We ran DFT (r2SCAN) on a neutral gallium vacancy defect (site 2 of 3) in Sr2Au3Ga4Bi in #115 (30-atom cell) and found that its mean outward shift of the defect site's first shell of neighbours is 0.034 Å and its largest shift of a host atom is 0.145 Å.
Experimentally, Rh2CoSn (I4/mmm) has a saturation moment per atom of 0.61 μB. When Rh2CoSn in #139 is calculated with WC, the net moment is 0.55 μB per atom.
When an YH2Cl(11-20) slab in #191 (7.6 Å film) is calculated with hybrid DFT (HSE06), the electron affinity is 2.92 eV.
When scandium on the hafnium site (site 4 of 4) in ordered Hf0.875Ti0.125C in #12 (1 in 14) is calculated with DFT (PBEsol), the density of states within about 0.4 eV of the Fermi level is 0.168 states/eV per atom.
When a Ti5Ir6Zn(001) slab in #71 (6.2 Å film) is calculated with DFT (r2SCAN), the mean distance to the nearest neighbour is 2.616 Å, the distance between the film's outermost nuclei is 4.534 Å and the shortest distance between two atoms is 2.563 Å.
When ErAu4 in #87 is calculated with r2SCAN-L (remark: doubtful: it includes the strain energy of another functional's geometry), the energy of formation is -0.53 eV per atom.
When L12-ordered Au3Cu is calculated with DFT (r2SCAN), the density of states within about 0.4 eV of the Fermi level is 0.280 states/eV per atom.
We ran DFT (PBEsol) on Ag3Cu in #129 and found that its density of states within about 0.2 eV of the Fermi level is 0.281 states/eV per atom, its shear modulus (Hill average) is 37.44 GPa, its Young's modulus (Hill average) is 102.3 GPa, its elastic constant C11 is 184.2 GPa, its elastic constant C12 is 84.03 GPa and its elastic constant C13 is 116.9 GPa.
We ran DFT (r2SCAN) on La substituting for Ca (site 2 of 2) in Ca3As2P in P-62m (1 in 18) and found that its lattice constant a is 7.772 Å, its lattice constant c is 5.915 Å, its mean distance from the doped site to its 6 nearest neighbours is 3.009 Å and its change in volume per atom is 0.762 %.
When ordered In0.625Ga0.375Te0.25Se0.5S0.25 in #6 is calculated with r2SCAN+D3(BJ), the mean electron mass is 0.15 electron masses.
When lutetium on the yttrium site (15-fold site) in Mn5Si3-type Y5Si3 (1 in 20) is calculated with DFT (r2SCAN), the lattice constant a is 8.443 Å, the lattice constant c is 6.392 Å, the mean distance from the doped site to its 15 nearest neighbours is 3.492 Å and the change in volume per atom is -0.456 %.
We ran PBEsol+DMFT on MnFe3Al2B4 in #8 and found that its largest lasting moment of a d shell in the paramagnet is 0.777 μB, its largest instantaneous moment of a d shell is 1.986 μB and its mass enhancement of the quasiparticles is 2.174.
When a Co2Pt2Ni7(110) slab in #12 (9.7 Å film) is calculated with optPBE-vdW, the density of states within about 0.2 eV of the Fermi level is 1.360 states/eV per atom, the spin polarisation near the Fermi level is -68.86 % and the largest spin moment on one atom is 1.980 μB.
We ran BLYP on the (11-20) surface of Cs2LiCrBr6 in P-3m1 (11.2 Å film) and found that its ionization potential is 5.36 eV.
We ran DFT (r2SCAN) on a neutral thallium vacancy defect in Na2TlInS4 in #10 (32-atom cell) and found that its net spin moment of the cell is 3 μB and its largest spin moment on one atom is 0.336 μB.
We ran PET-OMat-S (machine-learned potential) on Hf2Ti3CN4 in I4mm and found that its shear modulus (Hill average) is 155.7 GPa, its Young's modulus (Hill average) is 385.6 GPa, its elastic constant C11 is 469.1 GPa, its elastic constant C12 is 184.5 GPa, its elastic constant C13 is 114.8 GPa and its elastic constant C33 is 449.7 GPa.
When KAgInCl6 in #5 is calculated with DFT (PBEsol), the energy of formation is -1.10 eV per atom.
When an AuAlS2(11-20) slab in #166 (12.3 Å film) is calculated with DFT (PBEsol), the surface energy is 0.59 J/m².
We ran hybrid DFT (HSE06) on Nb substituting for Ta (site 2 of 2) in TaWC in P-3m1 (25% Nb) and found that its density of states within about 0.4 eV of the Fermi level is 0.282 states/eV per atom.
We ran rVV10 on an ordered In0.2Al0.8As0.6Sb0.4(010) slab in #8 (4.2 Å film) and found that its computed band gap is 1.61 eV.
We ran hybrid DFT (HSE06) on a neutral zinc vacancy defect (site 8 of 8) in ordered ZnS0.375Se0.5Te0.125 in #6 (32-atom cell, from the pure elements) (remark: doubtful: it includes the strain energy of another functional's geometry) and found that its defect formation energy is 3.86 eV.
When V substituting for Ti (3-fold site) in Ti2CoAl in Cm (1 in 18) is calculated with DFT (PBEsol), the density of states within about 0.4 eV of the Fermi level is 1.038 states/eV per atom and the spin polarisation near the Fermi level is -0.92 %.
When the (110) surface of Fr2NaFeCl6 in Fm-3m (11.0 Å film) is calculated with r2SCAN+rVV10, the largest spin moment on one atom is 4.069 μB.
When a neutral nitrogen interstitial defect in BaAu11Zn in #2 (26-atom cell, from the pure elements) is calculated with AM05 (remark: doubtful: it includes the strain energy of another functional's geometry), the defect formation energy is 2.11 eV.
When CuSbSF2 in Cmcm is calculated with DFT (r2SCAN), the energy of formation is -1.35 eV per atom.
We ran DFT (r2SCAN) on ordered Mg0.4Cd0.2Zn0.4Se in #160 and found that its hole mass (harmonic mean over directions) is 0.463 m_e.
We ran hybrid DFT (HSE06) on Li2TlI2Cl in #121 (remark: doubtful) and found that its hole mass (harmonic mean over directions) is 1.693 m_e.
We ran r2SCAN+SOC on sodium on the zirconium site in Zr2Ti2VN5 in #166 (1 in 8) (remark: doubtful: the cells may differ in a second way, such as a distortion that only some of them made, so their differences needn't come from the stated change) and found that its substitution energy is 1.66 eV.
When the (100) surface of CsRbPdS2 in Imm2 (11.0 Å film) is calculated with mTASK, the computed band gap is 0.80 eV.
We ran DFT (r2SCAN) on a Mg3La(0001) slab in #194 (5.2 Å film) and found that its density of states within about 0.2 eV of the Fermi level is 1.042 states/eV per atom.
When Ni7Sn in P-6m2 is calculated with DFT (PBEsol), the density of states within about 0.4 eV of the Fermi level is 1.437 states/eV per atom, the spin polarisation near the Fermi level is -37.31 % and the largest spin moment on one atom is 0.577 μB.
When a HfPd2Cu(100) slab in #139 (9.8 Å film) is calculated with DFT (PBEsol), the surface energy is 2.25 J/m².